Q: What does PET-MAD-S 1.6+D3(BJ) (machine-learned potential) give for triclinic C6H12Se2 [No. 2] (at 1 gigapascals)?
A: The average volume per atom is 9.5 A^3/atom.

Q: What does r²SCAN+rVV10 give for cubic palladium monotelluride (PdTe) [No. 225] (biaxially strained by +1% in the (001) plane)?
A: The average volume per atom is 21.7 A^3/atom.
When unstrained PdTe (P63/mmc) is measured, the volume is 21.17 Å³/atom (diffraction).

Task: estimate the HSE result for hexagonal Co3Si [No. 194].
Answer: average volume per atom 10.0 A^3/atom

Q: What does r²SCAN+SOC give for Nb4Ta3Mo2 [P-3m1] (at 8 GPa)?
A: The average volume per atom is 16.8 A^3/atom.